Simulation summary

When MgCd₄Zn₃O₈ (Pm, no. 6) (+2.4% axial strain along [001] at fixed cross-section) is calculated with PBEsol, the E_strained − E_unstrained is 3.690 meV/atom and the tension-positive uniaxial stress is 3.790 GPa. When cubic MgPb₂TeO₆ (+0.75% biaxial strain parallel to (001)) is calculated with B3LYP (remark: doubtful: the step to a band edge, which was taken from another method's bands, may not hold here), the calculated Eg^dir is 4.571 eV. When HfN (P6₃/mmc, no. 194) (-1.2% uniaxial deformation along [0001]) is calculated with PBEsol, the mean density of states in a window of roughly ±0.2 eV centred on EF is 0.243 states/eV per atom, the E_strained − E_unstrained is 2.895 meV/atom and the tension-positive uniaxial stress is -6.551 GPa. We ran PET-MAD-S 1.6 (machine-learned potential) on AgCu₂Sb (F4̄3m, no. 216) (at 2 GPa) (remark: without LO-TO splitting) and found that its highest-frequency Γ mode without LO–TO splitting is 133 cm^-1. We ran PET-MAD-S 1.6 (machine-learned potential) on C15 ZrZn2 (Fd-3m) (at 2 GPa) and found that its mean atomic volume is 16.1 A^3/atom. When ZrZn2 (Fd-3m) at ambient pressure is measured, the volume is 16.86 Å³/atom (diffraction). When ordered W₀.₅Mo₀.₅ (Cmmm, no. 65) (-1.2% biaxial strain parallel to (001)) is calculated with RPBE, the mean atomic volume is 15.9 A^3/atom. When LaCrTeO₆ (P312, no. 149) is calculated with MACE-MPA-0 (machine-learned potential), the mean atomic volume is 13.8 A^3/atom. We ran r2SCAN on AgAuCuSn (P3m1, no. 156) and found that its lattice parameter along the a axis is 4.222 Å, its c lattice constant is 5.102 Å, its theoretical density is 10.27 g/cm3, its mean distance to the closest neighbouring atom is 2.595 Å, its shortest center-to-vertex distance in the Ag coordination polyhedron is 2.658 Å and its maximum distance from Ag to its first-shell neighbors is 2.849 Å. We ran PET-OMat-S+D3(BJ) (machine-learned potential) on In3GaSe3S (P3m1) (-3% biaxial strain in the (0001) plane) and found that its E_strained − E_unstrained is 14.11 meV/atom and its average in-plane stress (tensile positive) is -2.899 GPa. When Y2In3BP6 (Cm) is calculated with HSE06@PBE, the calculated band-gap energy is 0.92 eV. When chalcopyrite ZnGeAs2 (I-42d) is calculated with HSE06, the calculated band-gap energy is 0.84 eV. As measured, it has a band gap of 1.15 eV. When ZnGeN₂ (P6̄m2, no. 187) (at 8 GPa) is calculated with PBE+D3(BJ), the lattice parameter along the a axis is 3.208 Å, the c lattice constant is 5.298 Å, the theoretical density is 5.839 g/cm3, the mean distance to the closest neighbouring atom is 1.852 Å, the shortest center-to-vertex distance in the Zn coordination polyhedron is 1.852 Å and the maximum distance from Zn to its first-shell neighbors is 1.852 Å. We ran LDA on NbW₃Se₈ (Imm2, no. 44) (-2% biaxial strain parallel to (010)) (remark: doubtful) and found that its mean density of states in a window of roughly ±0.4 eV centred on EF is 0.284 states/eV per atom. We ran LDA on VCo2Si (Fm-3m) and found that its net magnetic moment μ is 0.53 μB/atom. When CoFe (Imma, no. 74) (starting space group Imma) is calculated with PET-OMat-S (machine-learned potential), the ΔHf is -0.04 eV/atom. We ran PBEsol on TaVC₂ (P4/mmm, no. 123) (remark: without LO-TO splitting) and found that its highest-frequency Γ mode without LO–TO splitting is 700 cm^-1. When Ta₄WMo₃N₈ (C2/m, no. 12) (+1.5% biaxial strain parallel to (010)) is calculated with PET-OMat-S (machine-learned potential), the mean atomic volume is 10.7 A^3/atom. We ran PBE+D3(BJ) on AuGaCl4 (C2/m) (at 0.5 GPa) and found that its mean atomic volume is 22.7 A^3/atom. When Ge₂PbC₃ (P3m1, no. 156) (-0.75% uniaxial deformation along [0001]) is calculated with LDA, the mean density of states in a window of roughly ±0.2 eV centred on EF is 0.056 states/eV per atom, the E_strained − E_unstrained is 0.759 meV/atom and the tension-positive uniaxial stress is -2.598 GPa. We ran r2SCAN on WHfS₄ (P6̄m2, no. 187) (in the WVS₄ lattice) and found that its mean density of states in a window of roughly ±0.2 eV centred on EF is 0.120 states/eV per atom. We ran PBE on ordered Hf₀.₂₅Ti₀.₇₅N (Pm3̄m, no. 221) and found that its ΔHf is -1.66 eV/atom. We ran SevenNet-l3i5 (machine-learned potential) on Hf₂ZrTiO₈ (P4̄m2, no. 115) and found that its ΔHf is -3.27 eV/atom. We ran PBEsol on TiV2NbO8 (Cmm2) (+2.25% shear strain between [001] and [100]) and found that its mean density of states in a window of roughly ±0.4 eV centred on EF is 0.383 states/eV per atom, its spin polarization ratio near the Fermi energy is 82.57 %, its largest atomic spin magnetic moment is 1.376 μB, its E_strained − E_unstrained is 1.785 meV/atom and its shear stress is 2.436 GPa. We ran PBEsol on TiCo₆Ge₆ (P6/mmm, no. 191) (-1% biaxial strain parallel to (112̄0)) and found that its strain perpendicular to the (112̄0) plane is 0.713 %. When TiZrS4 (P3m1) (+1.5% uniaxial strain along [11-20], other dimensions held) is calculated with PBE+D3(BJ) (remark: doubtful: the gap is so narrow that the bands may be inverted), the me* is 1.02 m₀. We ran optB88-vdW on Al2TiO5 (Cmc21) (+3% uniaxial strain along [010]) and found that its calculated Eg^dir is 3.263 eV. When TiGe (F4̄3m, no. 216) is calculated with PET-OMAD-S (machine-learned potential), the mean atomic volume is 24.0 A^3/atom. When SnPtS4 (P-3m1) (+1% biaxial strain in the (0001) plane) is calculated with HSE06, the calculated band-gap energy is 1.12 eV. When CdMnTe2 (P3m1) is calculated with PW91 (remark: not the ground state; doubtful: it includes the strain energy of another functional's geometry), the ΔHf is -0.23 eV/atom. When Eu₃Pd₄In₄ (I4̄3m, no. 217) is calculated with PBEsol, the theoretical density is 8.427 g/cm3, the mean distance to the closest neighbouring atom is 2.751 Å, the lattice parameter along the a axis is 8.085 Å and the average Pd-site bond length (7 nearest neighbors) is 2.730 Å. We ran PBE on Cd₅ZnS₂Se₄ (P3m1, no. 156) and found that its me* is 0.09 m₀. When ordered Zn₀.₂₅Cd₀.₇₅S (P4̄3m, no. 215) (P4̄3m ordering) is calculated with PET-MAD-S 1.6 (machine-learned potential), the mean atomic volume is 23.8 A^3/atom.